Computed values

Crystal  Symmetry  System  observed  Functional  Remark  Result
hcp Co  -  -  saturation moment per atom = 1.72 μB (single crystal, Magnetization curves down to 2.4 K)  PBEsol  -  magnetization M 1.59 μ_B/atom
Mo<sub>5</sub>Ta<sub>3</sub>  Pmmm, #47  -  -  AM05  -  E<sub>f</sub> -0.12 eV per atom
BiPSTe<sub>2</sub>  R3m, #160  -  -  MACE-MPA-0+D3(BJ) (machine-learned potential)  without LO-TO splitting  highest Γ-point phonon frequency 250 1/cm
Ni<sub>2</sub>GeSi  Pmc2<sub>1</sub>, #26  +3% biaxial strain parallel to (001), zero out-of-plane strain  -  SevenNet-l3i5 (machine-learned potential)  -  energy relative to the unstrained structure 21.57 meV atom⁻¹; average in-plane stress (σ<sub>xx</sub> + σ<sub>yy</sub>)/2 (tensile > 0) 8.320 GPa
Hf<sub>2</sub>InLiO<sub>6</sub>  Pmm2, #25  -  -  PBE0@PBE  -  computed direct gap E<sub>g</sub>,dir 4.600 eV
ZnCd<sub>2</sub>MgSe<sub>4</sub>  I-4, #82  -  -  PET-OMat-S (machine-learned potential)  -  bulk modulus 47 GPa
NiPtGe<sub>2</sub>  Pmc2<sub>1</sub>, #26  -  -  PBE  -  a 3.598 Å; unit cell dimension b 6.061 Å; c-axis lattice parameter 5.610 Å; calculated density 10.83 g/cm³; average nearest-neighbor distance ⟨d<sub>NN</sub>⟩ 2.426 Å; shortest Ge nearest-neighbour distance 2.411 Å
Zr<sub>2</sub>WTa<sub>4</sub>C<sub>7</sub>  Cm, #8  -  -  r²SCAN  -  mean atomic volume 11.5 Å³ per atom
MnLiSeTe  Cm, #8  uniaxially strained by +3% along [100], zero transverse strain  -  PBEsol  -  magnetization M 0.00 μ_B/atom
WNbTiN<sub>3</sub>  Pm, #6  -  -  MACE-MPA-0 (machine-learned potential)  without LO-TO splitting  highest Γ-point phonon frequency 528 1/cm
InTe  Pnnm, #58  -  -  PBEsol  without LO-TO splitting  highest Γ-point phonon frequency 163 1/cm
SnGeSiN<sub>4</sub>  Pm, #6  applied [010]–[001] shear of +3.6%  -  PBE  doubtful: the k-points may have missed a band edge, or a crossing of bands  harmonic mean of the directional hole effective masses 1.666 m_0
Y2Pt2SiTe  R3m  -  -  LDA  doubtful: it includes the strain energy of another functional's geometry  E<sub>f</sub> -1.10 eV per atom
MgSrF<sub>4</sub>  Cmc2<sub>1</sub>, #36  -  -  PBE  -  E<sub>f</sub> -3.70 eV per atom
thortveitite-type Y<sub>2</sub>Si<sub>2</sub>O<sub>7</sub>  -  +0.5% axial strain in the [001] direction  -  MACE-MPA-0 (machine-learned potential)  -  energy relative to the unstrained structure 0.121 meV atom⁻¹; applied uniaxial stress (σ > 0 for tension) 0.574 GPa
Nb<sub>5</sub>ZrN<sub>6</sub>  R32, #155  +1.5% (10-10) biaxial strain  -  PBEsol  -  energy relative to the unstrained structure 9.629 meV atom⁻¹; average in-plane stress (σ<sub>xx</sub> + σ<sub>yy</sub>)/2 (tensile > 0) 9.483 GPa
In<sub>5</sub>YN<sub>6</sub>  P2/m, #10  -  -  HSE06  -  computed direct gap E<sub>g</sub>,dir 1.058 eV
Sn<sub>2</sub>GeSi<sub>3</sub>N<sub>8</sub>  Pm, #6  +2.25% (001) biaxial strain  -  PBEsol  doubtful  harmonic mean of the directional hole effective masses 2.154 m_0
rock-salt SnAs  Fm-3m, #225  at a pressure of 1 GPa  -  MACE-MPA-0 (machine-learned potential)  -  mean atomic volume 23.6 Å³ per atom
SnSi<sub>5</sub>Ge<sub>6</sub>  Pm, #6  uniaxially strained by +1.6% along [100], zero transverse strain  -  r²SCAN  doubtful  conduction-band effective mass 0.15 m_0
SiGe  P3m1, #156  +1.6% (0001) biaxial strain  -  Tersoff (force field)  -  minimum optical phonon frequency ω<sub>min</sub> at the Γ point (imaginary modes negative) 76.79 1/cm
tausonite (TiSrO<sub>3</sub>)  -  +1.5% (001) biaxial strain  unstrained TiSrO3 (Pm-3m): smallest direct gap = 3.85 eV (spectroscopic ellipsometry at room temperature)  HSE06  -  computed direct gap E<sub>g</sub>,dir 3.637 eV
TaAlO<sub>4</sub>  Cmc2<sub>1</sub>, #36  +1.5% (001) biaxial strain  -  PBEsol  doubtful  harmonic mean of the directional hole effective masses 1.171 m_0
CaZn2  Imma  at 2 GPa  -  PET-MAD-S 1.6 (machine-learned potential)  -  mean atomic volume 19.8 Å³ per atom